DFT results

GaZn2SrSi (I4mm), +0.8% uniaxial strain along [100] | HSE12s | calculated band gap: 0.00 eV
ZrInGa2 (I-4m2) | HISS | calculated band gap: 0.00 eV
AlGaBaSe4 (P4/nbm), -0.75% biaxial strain in the (001) plane | r2SCAN+D3(BJ)-ATM+SOC | calculated band gap: 2.20 eV
chalcopyrite zinc germanium phosphide (I-42d) | HSEsol+SOC | calculated band gap: 1.80 eV [experimental value: band gap 2.0 eV (single crystal, absorption edge and electroreflectance)]